{"compound": "Re₂S₃Te", "space_group": "No. 156", "method": "r²SCAN", "density of states within about 0.2 eV of the Fermi level [states/eV per atom]": 0.584, "spin polarisation near the Fermi level [%]": 4.61, "largest spin moment on one atom [μB]": 0.681}
{"compound": "TiNbO₄", "space_group": "No. 65", "method": "PBE", "density of states within about 0.2 eV of the Fermi level [states/eV per atom]": 0.607}
{"compound": "Cu5Sn3", "space_group": "P-6m2", "method": "SevenNet-l3i5 (machine-learned potential)", "remark": "without LO-TO splitting", "top optical phonon [cm-1]": 224}
{"compound": "CdZnSeTe", "space_group": "No. 25", "system": "-2% (001) biaxial strain", "method": "LDA", "volume [Å³/atom]": 26.3}
{"compound": "cinnabar-type CdTe", "system": "+0.75% (0001) biaxial strain", "method": "MACE-MPA-0 (machine-learned potential)", "volume [Å³/atom]": 32.4, "measured": "unstrained CdTe (F-43m): volume = 34.01 Å³/atom (diffraction)"}
{"compound": "RbGeI3", "space_group": "P21/m", "method": "PBEsol", "volume [Å³/atom]": 40.3, "measured": "RbGeI3 (Pm-3m): volume = 43.07 Å³/atom (diffraction)"}
{"compound": "Ag₂PdSn", "space_group": "No. 6", "system": "-3% axial strain in the [001] direction", "method": "PBEsol", "density of states within about 0.2 eV of the Fermi level [states/eV per atom]": 0.346, "energy relative to the unstrained cell [meV/atom]": 5.000, "uniaxial stress, positive in tension [GPa]": -3.447}
{"compound": "Si-II", "method": "PET-MAD-S 1.6 (machine-learned potential)", "volume [Å³/atom]": 15.2, "measured": "Si (Fd-3m): volume = 20.02 Å³/atom (diffraction)"}
{"compound": "FeNbO₄", "space_group": "No. 65", "system": "ferromagnetic (010) sheets with alternating magnetization", "method": "PBEsol", "volume [Å³/atom]": 11.0, "measured": "FeNbO4 (P2/c): volume = 10.82 Å³/atom (diffraction)"}
{"compound": "18R-ZnS", "method": "PET-OMat-S (machine-learned potential)", "volume [Å³/atom]": 20.2, "measured": "ZnS (4-layer polytype, P63mc): volume = 19.81 Å³/atom (diffraction)"}
{"compound": "GeSi₁₁", "space_group": "No. 8", "system": "-0.8% (001) biaxial strain", "method": "GFN1-xTB (tight binding)", "volume [Å³/atom]": 22.0}
{"compound": "karelianite (V₂O₃)", "method": "r²SCAN+rVV10", "largest spin moment on one atom [μB]": 1.489, "measured": "ordered moment = 1.2 μB (for V)"}
{"compound": "NaLaHf2O6", "space_group": "I-42m", "system": "-1% uniaxial strain along [001]", "method": "PBEsol", "calculated smallest direct gap [eV]": 4.098}
{"compound": "In₄AsN₃", "space_group": "No. 215", "system": "+2.25% axial strain in the [111] direction", "method": "LDA", "volume [Å³/atom]": 18.2}
{"compound": "LiGaO₂", "space_group": "No. 123", "method": "MACE-MPA-0 (machine-learned potential)", "energy relative to the R-3m order [meV/atom]": 165.4}
{"compound": "RuCo₂NiSi₈", "space_group": "No. 160", "system": "+2.25% (0001) biaxial strain, out-of-plane dimension fixed", "method": "PET-OMat-S (machine-learned potential)", "energy relative to the unstrained cell [meV/atom]": 12.14, "mean in-plane stress, positive in tension [GPa]": 6.544}
{"compound": "Hg₂SeTe", "space_group": "No. 160", "system": "lattice fixed to that of Cd₂SeTe", "method": "PBE", "lowest optical phonon at the zone centre (negative if imaginary) [cm⁻¹]": 18.04}
{"compound": "K4Co7Pb2", "space_group": "R-3m", "method": "PBE", "energy of formation [eV/atom]": 0.56}
{"compound": "ZrCl₄", "space_group": "No. 13", "system": "+0.75% (010) biaxial strain", "method": "revTPSS", "calculated smallest direct gap [eV]": 3.747}
{"compound": "LaScAl₂O₆", "space_group": "No. 121", "method": "BLYP", "calculated band gap [eV]": 3.08}
{"compound": "VZrCN", "space_group": "No. 160", "method": "PET-OMAD-S (machine-learned potential)", "shear modulus (Hill average) [GPa]": 155.7, "Young's modulus (Hill average) [GPa]": 387.6, "elastic constant C11 [GPa]": 446.6, "elastic constant C12 [GPa]": 149.2, "elastic constant C13 [GPa]": 163.3, "elastic constant C33 [GPa]": 433.7}
{"compound": "KLaNb₂O₆", "space_group": "No. 123", "system": "+0.5% (100) biaxial strain", "method": "PBE", "volume [Å³/atom]": 13.4}
{"compound": "LaYO3", "space_group": "P3m1", "system": "at 2.5 GPa", "method": "PBE0@PBE", "calculated band gap [eV]": 6.62}
{"compound": "Mg₃ZnSe₄", "space_group": "No. 65", "method": "SevenNet-0 (machine-learned potential)", "energy of formation [eV/atom]": -1.01}